How well do first-principles methods describe perovskite KNiF3 (Pm-3m)?

Grüneisen parameter at 300 K
- lab: 1.386 (perovskite, 298 K)
- calculated, r2SCAN+U, quasi-harmonic to first order: 1.34

Longitudinal speed of sound
- lab: 6.049 km/s (perovskite, 298 K, Hill average of measured single-crystal constants, ultrasonic pulse)
- calculated, r2SCAN+U: 6.1 km/s

Electronic dielectric constant
- lab: 2.14 (infrared reflectivity fit)
- lab: 2.3 (cubic perovskite)
- calculated, r2SCAN+U shifted to the HSE06 gap: 2.3